Calculated properties

tetragonal Mn8Ir2Pt7Ga2 (space group I4mm) by DFT (r2SCAN) → computed band gap 0.00 eV
monoclinic Rb2MoO4 (space group C2/m) by hybrid DFT (HSE06) → computed band gap 6.00 eV
Mg4TiSi3O12 (space group P1) by hybrid DFT (HSE06) → computed band gap 5.87 eV
hexagonal RbZn4As3 (space group P63/mmc) by hybrid DFT (HSE06) → computed band gap 0.31 eV; vs experimental value: RbZn4As3 (P4/mmm): band gap = 0.58 eV (polycrystal, Arrhenius fit of intrinsic resistivity above 595 K)